Computed values

At the DFT-HSE06 level, CoSbAs (P21/c) shows a theoretical band gap of 0.1 eV. At the r²SCAN+rVV10 level, BOF (Pnma) shows a theoretical band gap of 7.8 eV. According to r²SCAN+U, the lithium zinc vanadium oxide LiZn$_{2}$V$_{3}$O$_{8}$ (C2/m) has a theoretical band gap of 0.9 eV. At the DFT-r2SCAN level, Mg2VO3 (Imm2) shows a theoretical band gap of 1.6 eV. At the DFT-HSE06 level, beta-Ag$_{2}$MoO$_{4}$ shows a theoretical band gap of 3.6 eV. As measured, Ag2MoO4 (Fd-3m) has an optical gap of 3.38 eV (the highest of five samples, the lowest being 3.30 eV, at an unstated temperature, by diffuse reflectance, on a powder). At the an optimally tuned hybrid with spin-orbit coupling level, the lithium niobium nitride LiNbN$_{2}$ (R$\bar{3}$m) shows a theoretical band gap of 1.6 eV. According to HSE06 with spin-orbit coupling, hexagonal Bi$_{2}$Ge$_{2}$Te$_{5}$ (P$\bar{3}$m1) has a theoretical band gap of 0.2 eV. At the DFT-PBE level, perovskite SrPdH$_{3}$ shows a theoretical band gap of 0.0 eV. At the DFT-r2SCAN level, ScRhGe (Pnma) shows a theoretical band gap of 0.0 eV. According to DFT-HSE06, the zirconium tantalum nitride ZrTaN$_{3}$ (Pnma) has a theoretical band gap of 2.1 eV. According to DFT-HSE06, HgBF$_{4}$ (C2/m) has a theoretical band gap of 3.9 eV. At the DFT-HSE06 level, K2OsO2(OH)4 (I4/mmm) shows a theoretical band gap of 1.7 eV.